DFT results

Calculations on HfWO4 (I4_1/amd, No. 141) (temperature: 300, grain: 20, mass of: Hf, mass: 91.2) with Boltzmann equation in r²SCAN+U, with Hf's mass set to 91.2 (remark: without scattering by spins) yield an average lattice thermal conductivity at room temperature (BTE, r2SCAN+U) with the atomic mass of one element changed of 15.12 W/m-K, a κL along the highest-κL direction with one element's mass modified (BTE, r²SCAN+U, 300 K) of 15.30 W/m-K, a lowest directional κL at room temperature (r2SCAN+U, phonon BTE, one element's mass altered) of 15.02 W/m-K, a ratio of highest to lowest directional lattice thermal conductivity at room temperature from the Boltzmann transport equation with r2SCAN+U and a modified atomic mass for one element of 1.02, an average κL without isotope scattering at room temperature (r2SCAN+U BTE, one element's mass changed) of 15.15 W/m-K and a κ_lat(300 K) along the a axis from the BTE with r2SCAN+U force constants and mass substitution on one element of 15.02 W/m-K.
Calculations on a (100)-oriented Ca2Mn3O8 surface (C2/m, No. 12) with r²SCAN yield a surface energy of 1.14 J/m^2.
Calculations on CdIn2GeN4 (I-42m, No. 121) with strained cells' stresses (r²SCAN+rVV10) yield a longitudinal (P-wave) modulus fed into AMSET of 237 GPa.
With MPB, on r²SCAN with the gap of HSE06, we obtain for CuAsSe2 (Pnma, No. 62) a min. wavelength for anomalous dispersion (negative β2) in a waveguide of 1265 nm.
Calculations on a (11-1)-oriented V5Te8 surface (C2/m, No. 12) with r²SCAN yield a vacuum work function of 5.07 eV.
Calculations on a (11-20)-oriented ordered Mg0.5Hg0.5Se0.5S0.5 surface (P3m1, No. 156) with r²SCAN+rVV10 yield an ionization potential of 5.73 eV.
Calculations on CaTa2Ru3 (P-3m1, No. 164) with r²SCAN yield a shear modulus of elasticity of 93 GPa and a Young modulus of 238 GPa.
Calculations on chalcopyrite ZnGeP2 (I-42d, No. 122) (temperature: 300, bands: hse06, carriers: holes, doping: 19) with strained cells' levels (r²SCAN, without spin-orbit coupling) yield a deformation potential constant for holes of 1.9 eV.
Calculations on MgAlCrS4 (Pnma, No. 62) with HSE yield an IR intensity of the strongest mode (HSE06) of 435 km/mol per formula unit, a total IR intensity per unit volume (HSE06) of 22.62 km/mol per Å³, a HSE06 IR intensity ratio I_max/ΣI of 14 % and a frequency of the highest optical mode at Γ calculated with the HSE06 hybrid functional, neglecting LO–TO splitting of 498 cm^-1.
Calculations on MgZn2O3 (Imm2, No. 44) with HSE yield a calculated energy band gap of 3.21 eV. In the lab, MgZn2O3 (alloy, P63mc) shows a band gap of 3.99 eV (film, optical transmission).
With r²SCAN+rVV10, we obtain for GeSb3S6 (R3) a plasma frequency along the a axis of 1.96 eV, a Drude plasma frequency for E ∥ b of 1.96 eV, a plasma energy along the c direction of 1.86 eV and a largest plasma energy ħω_p along any direction of 1.96 eV.
Calculations on Y4BS3 (Cmmm) with GGA-PBEsol yield a magnetic moment per atom of 0.00 μ_B/atom.